Simulation summary

| Formula | Symmetry | System | Theory | Remark | Result | expt. |
|---|---|---|---|---|---|---|
| monoclinic Cd2Zr3O8 | C2/m, #12 | - | DFT (PBEsol) | - | minimum optical phonon frequency ω_min at the Γ point (imaginary modes negative) 88.43 1/cm; average high-frequency dielectric constant 4.566; n∞ (orientational average) 2.137 | - |
| orthorhombic YSc2InN4 | Cmmm, #65 | - | HSE06 hybrid DFT | without LO-TO splitting | highest Γ-point phonon frequency 646 1/cm | - |
| tetragonal TiVW2 | P4/mmm, #123 | - | DFT-LDA | - | volume per atom 14.5 Å³/atom | - |
| rhombohedral Ni3AgAu2In6 | R-3, #148 | - | DFT (PBEsol) | without LO-TO splitting | highest Γ-point phonon frequency 228 1/cm | - |
| Pb3SnS2Te2 | P3m1 | at 6 GPa | WC | - | N(E) within ~0.2 eV of EF 0.372 states/eV per atom | - |
| hexagonal LaIrZn | P-6m2, #187 | - | rev-vdW-DF2 | - | N(E) within ~0.2 eV of EF 0.493 states/eV per atom; average vF 4.168 10⁵ m/s | - |
| V2Au | C2/m | -2.4% uniaxial strain along [001] | WC | - | calculated band-gap energy 0.00 eV | - |
| rhombohedral LaYSiSe | R3m, #160 | lattice parameters set to LaYGeSe values | HSE06 hybrid DFT | - | calculated band-gap energy 0.00 eV | - |
| rhombohedral Ge3Sn6C | R3m, #160 | - | DFT-LDA | - | N(E) within ~0.2 eV of EF 0.128 states/eV per atom | - |
| orthorhombic In2Ga3BSb6 | Pmm2, #25 | - | BEEF-vdW | doubtful: it includes the strain energy of another functional's geometry | enthalpy of formation 0.07 eV atom⁻¹ | - |
| hexagonal WSi2C3 | P63mc, #186 | - | HSE06 hybrid DFT | - | N(E) within ~0.4 eV of EF 0.220 states/eV per atom | - |
| monoclinic BeZnI2Br2 | C2, #5 | - | LAK | doubtful: it includes the strain energy of another functional's geometry | enthalpy of formation -1.04 eV atom⁻¹ | - |
| ZnWO4 | I41/a | - | r2SCAN meta-GGA | - | minimum optical phonon frequency ω_min at the Γ point (imaginary modes negative) -75.54 1/cm; average high-frequency dielectric constant 4.653; n∞ (orientational average) 2.157; birefringence (ne − no) -0.135 | ZnWO4 (P2/c): refractive index 2.2 |
| tetragonal CoAu | P4/nmm, #129 | - | PBEsol+DMFT | - | largest long-lived d-shell local moment in the paramagnetic state 1.233 Bohr magnetons; maximum equal-time d-shell moment 1.740 Bohr magnetons; quasi-particle mass in units of the bare band mass 3.874 | - |
| tetragonal bismuth antimonate (BiSbO4) | I41/a, #88 | - | r2SCAN meta-GGA | - | mh* (harmonic average over directions) 1.426 m_0; Γ-point frequency of the computational cell's topmost phonon branch 714.5 1/cm | - |
| Sr3VPO8 | R3m | at 10 GPa | r2SCAN meta-GGA | without LO-TO splitting | highest Γ-point phonon frequency 1065 1/cm | - |
| InGa3AlSb5 | R3m | +2% biaxial strain in the (0001) plane | vdW-DF-cx | - | E_strained − E_unstrained 7.141 meV atom⁻¹; mean biaxial stress (tension positive) 1.846 GPa | - |
| CoPt2Cu | P4/mmm | - | EAM (force field) | - | minimum optical phonon frequency ω_min at the Γ point (imaginary modes negative) 79.35 1/cm | - |
| kesterite Cu2ZnGeTe4 | - | biaxially strained by -1.5% in the (001) plane | DFT (PBEsol) | - | volume per atom 26.2 Å³/atom | - |
| orthorhombic Cs2PtS2 | Immm, #71 | - | r2SCAN meta-GGA | doubtful | CBM effective mass 1.26 m_0 | - |
| orthorhombic SiCN2 | Pmn21, #31 | (001)-plane biaxial strain: +3%, cell clamped out of plane | r2SCAN+D3(BJ)-ATM | - | average high-frequency dielectric constant 5.238; n∞ (orientational average) 2.289 | - |
| CoCuSn8 | C222 | - | SevenNet-l3i5 (machine-learned potential) | without LO-TO splitting | highest Γ-point phonon frequency 152 1/cm | - |
| TaNbN2 | Pmc21 | - | DFT (PBEsol) | - | enthalpy of formation -0.90 eV atom⁻¹ | - |
| orthorhombic discandium trisulfide (Sc2S3) | Fddd, #70 | - | r2SCAN meta-GGA | - | minimum optical phonon frequency ω_min at the Γ point (imaginary modes negative) 80.26 1/cm; average high-frequency dielectric constant 7.084; n∞ (orientational average) 2.662 | - |
| In3GaAs4 | Amm2 | - | r2SCANh | - | calculated minimum direct energy gap 0.529 eV | In0.75Ga0.25As (alloy, F-43m): band gap 0.57 eV (12 K, band-to-band photoluminescence peak) |
| hexagonal elemental nitrogen (N) | P63/mmc, #194 | +1.5% uniaxial deformation along [11-20] | HSE06+D3 | - | calculated band-gap energy 9.23 eV | N2 (Pa-3): optical gap 8.5 eV (film, 6 K, VUV absorption) |
| tetragonal CdPd5As | P4/mmm, #123 | - | HSEsol | without LO-TO splitting | highest Γ-point phonon frequency 246 1/cm | - |
| Cu2ZnAl2Se5 | Cm | - | r2SCAN+SOC | - | mh* (harmonic average over directions) 0.495 m_0 | - |
| hexagonal Mg3ZnO4 | P-6m2, #187 | +3% uniaxial deformation along [11-20] | DFT (PBEsol) | - | calculated band-gap energy 2.28 eV | - |
| orthorhombic Zr2BC | Amm2, #38 | - | rev-vdW-DF2 | - | volume per atom 12.8 Å³/atom | - |
| rhombohedral Ba2AgSb | R3m, #160 | - | DFT-LDA | - | c13 17.40 GPa; c33 36.71 GPa; c44 14.18 GPa; Poisson's ratio (Hill) 0.324; aggregate compressional wave velocity VP 2.712 km/s; shear sound speed (polycrystalline) 1.385 km/s | - |
| rhombohedral NbAgCoNi3 | R3m, #160 | - | MACE-MPA-0 (machine-learned potential) | - | enthalpy of formation -0.08 eV atom⁻¹ | - |